Benchmark for GdB6 (Pm-3m)

C11. Experiment gives 467 GPa (single crystal, 200 K, ultrasonic). Calculations give 459 GPa with BEEF-vdW, 517 GPa with HSE06+D3, 501 GPa with DFT (LDA), 465 GPa with optB86b-vdW, 465 GPa with vdW-DF-cx, 436 GPa with vdW-DF2, 444 GPa with RPBE, 490 GPa with hybrid DFT (HSE06), 479 GPa with DFT (PBEsol), 381.6 GPa with MACE-MPA-0 (machine-learned potential), 488.4 GPa with DFT (r2SCAN), 462 GPa with DFT (PBE), 491 GPa with PBE0 and 470 GPa with B3LYP.

Lattice constant a. Measurements give 4.107 Å (300 K, X-ray diffraction) and 4.13 Å (CaB6 type (D21)). Calculations give 4.105 Å with vdW-DF-cx, 4.101 Å with DFT (r2SCAN), 4.094 Å with hybrid DFT (HSE06), 4.088 Å with AM05, 4.104 Å with rev-vdW-DF2, 4.052 Å with DFT (LDA), 4.084 Å with r²SCAN+D3, 4.055 Å with HSE06+D3, 4.092 Å with PBE0, 4.095 Å with r²SCANh, 4.088 Å with DFT (PBEsol), 4.113 Å with DFT (PBE), 4.146 Å with vdW-DF2 and 4.111 Å with optB88-vdW.

Density. Measurements give 5.31 g/cm³ (cubic, 298 K), 5.3 g/cm³ (cubic, CsCl type) and 5.32 g/cm³ (cubic). Calculations give 5.35 g/cm³ with DFT (r2SCAN), 5.3 g/cm³ with DFT (PBE) and 5.394 g/cm³ with DFT (PBEsol).